At the PBE0@PBE level, α-quartz SiO2 in P3221 shows a computed smallest direct gap of 8.743 eV. When SiO2 (P42/mnm) is measured, the optical gap is 8.75 eV (single crystal, 290 K, optical absorption threshold).
At the LDA level, BiSnSbTe4 in R3m, rhombohedral shows a computed smallest direct gap of 0.237 eV.